Calculated properties

C16H10CdCl2N10S2 [P-1, #2] / r2SCAN+rVV10 / cell volume per atom: 12.4 Å3/atom; vs experimental value: volume = 13.09 Å³/atom (298 K, diffraction)